InGa2BSb3P in Cm, monoclinic, +2% (010) biaxial strain; r²SCAN; longest In–X distance (X = first-shell neighbor) 2.774 angstrom; strain along the (010) plane normal -1.622 %
RbCaSbI6 in P312, trigonal; HSE06; theoretical Eg 3.3 eV
CaY3 in P-6m2, hexagonal; HSE06; electronic density of states near the Fermi level (within about 0.2 eV) 1.112 states/eV per atom; ⟨vF⟩ 1.684 10⁵ m/s
cadmoselite (cadmium selenide), under biaxial strain of +2% in the (10-10) plane, other dimensions fixed; LDA+SOC (remark: doubtful: the gap is so narrow that the bands may be crossed or inverted); theoretical Eg 0.1 eV; vs measured: unstrained CdSe (P63mc): band gap 1.7 eV (300 K)
Ga2O3 in R3m, -0.5% biaxial strain in the (0001) plane; r²SCAN; volume per atom 10 Å³ per atom; vs measured: unstrained Ga2O3 (C2/m): volume 10.44 Å³/atom (273 K, diffraction)
D019 MoCo3 in P63/mmc, hexagonal; PET-OMat-S (machine-learned potential); minimum optical phonon frequency ω_min at the Γ point (imaginary modes negative) 131.2 cm⁻¹
HfZrTiS6 in P312; PET-OMat-S (machine-learned potential) (remark: doubtful: it includes the strain energy of another functional's geometry); enthalpy of formation -1.5 eV per atom
Sr3VPO8 in R3m, at 2.5 GPa; PBEsol (remark: without LO-TO splitting); highest Γ-point phonon frequency 1019 cm⁻¹
Pb2F2ClBr in P4mm, tetragonal; HLE16; electron band mass 0.61 m_e
HgGaSbTe in R3m, rhombohedral; ωB97X; theoretical Eg 3.9 eV
PbSi6C in P-42m, tetragonal; HSE06 (remark: doubtful: it includes the strain energy of another functional's geometry); enthalpy of formation 0.4 eV per atom
TiWPtAl5 in Pmm2, orthorhombic; AM05; electronic density of states near the Fermi level (within about 0.2 eV) 0.555 states/eV per atom
TaVSn2 in Imm2, orthorhombic; PET-MAD-S 1.6 (machine-learned potential); enthalpy of formation 0.0 eV per atom
Mg5PdIn in P4/mmm, tetragonal; PET-OMat-S (machine-learned potential) (remark: without LO-TO splitting); highest Γ-point phonon frequency 262 cm⁻¹
Ba3Zn2O5 in Immm, orthorhombic; PBEsol (remark: doubtful: the gap is so narrow that the bands may be inverted); electron band mass 0.63 m_e
SnGeSeTe in R3m, rhombohedral; PBEsol; volume per atom 26 Å³ per atom
PbWF6 in P312; r²SCAN; ρ_calc 6.184 g/cm3; average nearest-neighbor distance 2.024 angstrom; lattice parameter a 5.309 angstrom; c-axis length 5.556 angstrom; average Pb-site bond length (6 nearest neighbors) 2.479 angstrom
gallium niobate (GaNbO4) in C2/m, monoclinic, -0.75% (001) biaxial strain; PBEsol; volume per atom 12 Å³ per atom; vs measured: unstrained GaNbO4 (C2): volume 12.59 Å³/atom (diffraction)
Li2SrTiO4 in I-42m, tetragonal, at the lattice parameters of Li2BaTiO4; HSE06; theoretical Eg^dir 6.421 eV
Sn2AlNbO6 in Pmm2, orthorhombic; PBEsol (remark: doubtful: it relaxed to a cell whose proportions differ from the given one's by over 8%); theoretical Eg^dir 1.284 eV
AuBiOS in Cmme, orthorhombic; HSE06; minimum optical phonon frequency ω_min at the Γ point (imaginary modes negative) -33.54 cm⁻¹
Heusler TiFe2Sn in Fm-3m, cubic, [001], [110] shear strain component = +3.6%; WC; electronic density of states near the Fermi level (within about 0.2 eV) 0.258 states/eV per atom; ⟨vF⟩ 1.510 10⁵ m/s
MgPt3S8 in R-3m, rhombohedral; r2SCAN+D3(BJ); ρ_calc 6.342 g/cm3; average nearest-neighbor distance 2.394 angstrom; lattice parameter a 7.112 angstrom; c-axis length 15.53 angstrom; average S-site bond length (3 nearest neighbors) 2.417 angstrom
PbGeTeO6 in P312; r²SCAN; mh* (harmonic average over directions) 0.654 m_e
RbNa2LaI6 in R3, rhombohedral; r²SCAN; minimum optical phonon frequency ω_min at the Γ point (imaginary modes negative) 28.51 cm⁻¹; mean clamped-ion dielectric constant 3.203; long-wavelength refractive index n∞ averaged over polarisation directions 1.790; birefringence n∥ − n⊥ relative to the optic axis -0.002
NbIr2 in I41/amd; PBEsol; ρ_calc 16.80 g/cm3; average nearest-neighbor distance 2.701 angstrom; avg. distance from Ir to its 6 NNs 2.555 angstrom
MgScCu3Ag in R3m; PBEsol; volume per atom 15 Å³ per atom
Nb4CuGa in I422, tetragonal; PBEsol; enthalpy of formation -0.1 eV per atom
Mg2Cd3ZnS6 in P-4m2, tetragonal; PET-MAD-S 1.6 (machine-learned potential); Hill shear modulus 19.72 GPa; E_Hill 53.47 GPa; c11 94.14 GPa; c12 35.36 GPa; c13 55.06 GPa; c33 77.59 GPa
Ge2As2Te5 in P-3m1; LDA (remark: without LO-TO splitting); highest Γ-point phonon frequency 193 cm⁻¹
TaTiSi4 in F222, orthorhombic; SCAN+rVV10; electronic density of states near the Fermi level (within about 0.4 eV) 0.265 states/eV per atom; E_mix (ref. TiSi2 and TaSi2, both Fddd) -21.07 meV atom⁻¹
SrPd2Al in P63/mmc; PBEsol; enthalpy of formation -0.7 eV per atom